Simulation summary

Calculations on silver tantalate [Pm-3m, #221] with GW (G₀W₀@LDA) yield a theoretical energy gap of 3.03 eV.

Calculations on ZnPbSeTe [P3m1, #156] with PBEsol+U+SOC yield a theoretical energy gap of 0.51 eV.

Calculations on ZrRbCsCl6 [F-43m, #216] (+1.6% [110] uniaxial strain) with PW91 yield a theoretical energy gap of 3.63 eV.

Calculations on ordered Na0.5Li0.5BH4 [Amm2, #38] with HSE06@PBE yield a theoretical energy gap of 7.78 eV.

Calculations on Ga2LuYO6 [I-42m, #121] (at 10 GPa) with HSE06@PBE yield a theoretical energy gap of 5.55 eV.

With PBE, we obtain for LaYAl2O6 [R32] (+1.5% biaxial strain in the (10-10) plane, other dimensions held) (remark: doubtful: the cells may differ in a second way, such as a distortion that only some of them made, so their differences needn't come from the stated change) a theoretical energy gap of 4.28 eV.

With LAK, we obtain for SrC2N2S2 [C2/c] (-2.4% uniaxial strain along [010]) a theoretical energy gap of 4.15 eV.

Calculations on a 2D form of ScBiSeTe2 (+4.8% uniaxial strain along the shortest lattice vector, other dimensions fixed) with HSEsol yield a theoretical energy gap of 1.27 eV.

Calculations on ordered W0.25Mo0.75Te2 [P-6m2, #187] (+2% [0001] uniaxial strain) with rev-vdW-DF2 yield a theoretical energy gap of 0.74 eV.

With HSE06@PBE, we obtain for ordered In0.5Ga0.5N [Cm, #8] a theoretical energy gap of 1.51 eV. Experimentally, In0.5Ga0.5N (alloy, wurtzite, P63mc) has a band gap of 1.75 eV (film, 295 K, optical absorption).

With PBE+D3(BJ), we obtain for ordered Mo0.5W0.5Se2 [P-3m1, #164] a theoretical energy gap of 0.76 eV. When Mo0.5W0.5Se2 (monolayer, P63/mmc) is measured, the optical gap is 1.65 eV (monolayer, 12 K, photoluminescence).

Calculations on TiSrLiH6 [F-43m, #216] (ε = -3% along [111], all other strain components zero) with AM05 yield a theoretical energy gap of 0.00 eV.

With PBE, we obtain for ZnPb6Te7 [R-3m, #166] a theoretical energy gap of 0.22 eV.

Calculations on CsKSn2I6 [P4/mmm] with HSE06@PBE yield a theoretical energy gap of 0.60 eV.

Calculations on Ge2SiC [P3m1, #156] (at 16 GPa) with PBE yield a theoretical energy gap of 0.00 eV.

Calculations on a 2D form of tungsten(IV) selenide with HSE06@PBE yield a theoretical energy gap of 2.05 eV.

With PBEsol, we obtain for wurtzite GaP [P63mc] a theoretical energy gap of 1.29 eV. When GaP (P63mc) is measured, the band gap is 2.19 eV (nanostructure, film, 10 K, photoluminescence excitation).

With B3LYP, we obtain for thenardite-type silver(I) sulfate a theoretical energy gap of 3.20 eV. Measurements on it find a band gap of 3.86 eV (orthorhombic, powder, 300 K, UV-vis-NIR diffuse reflectance).

Calculations on Mg3CdGe4O8 [Pm] with HSE06 yield a theoretical energy gap of 2.38 eV.

With PBE, we obtain for Ag2SiTe3 [Cc, #9] (in the Ag2GeTe3 lattice) a theoretical energy gap of 0.25 eV.

Calculations on thallous selenide [P63/mmc, #194] (at 0.5 GPa) with HSE06@PBE (remark: doubtful: the step to a band edge, which was taken from another method's bands, may not hold here) yield a theoretical energy gap of 0.44 eV.

With HSE06@PBE, we obtain for NbLaPb2O6 [C2/m, #12] (in the Ba2LaNbO6 lattice) a theoretical energy gap of 2.99 eV.

Calculations on a sheet of ZnCdP2S6 with GLLB-SC yield a theoretical energy gap of 3.59 eV.

Calculations on Na2O [Pnma] (+3% uniaxial strain along [100]) with LDA yield a theoretical energy gap of 1.64 eV.

Calculations on alpha-CsCl [Pm-3m] (+1.5% biaxial strain in the (110) plane) with LDA yield a theoretical energy gap of 4.97 eV. When unstrained CsCl (Pm-3m) is measured, the band gap is 8.3 eV.

With HSE06@PBE, we obtain for NbNaS2 [P63/mmc, #194] (+3% equibiaxial strain in (10-10), other strain components zero) a theoretical energy gap of 0.82 eV.

With PBE+D3(BJ), we obtain for W3NbS8 [P-6m2, #187] (+2.4% biaxial strain parallel to (0001)) a theoretical energy gap of 0.00 eV.

With HSEsol, we obtain for GeSc4Te7 [P-3m1, #164] a theoretical energy gap of 1.08 eV.

Calculations on CoMnSb4 [P2/m, #10] with r²SCAN yield a theoretical energy gap of 0.00 eV.

Calculations on Al6AsSb5 [Cm, #8] with r²SCAN yield a theoretical energy gap of 1.23 eV.

Calculations on SnGe2N4 [R3m, #160] (applied [1-100]–[11-20] shear of +1.2%) with HSE06@PBE yield a theoretical energy gap of 2.10 eV.

Calculations on Mg2Th [Fd-3m, #227] with PBEsol yield a theoretical energy gap of 0.00 eV.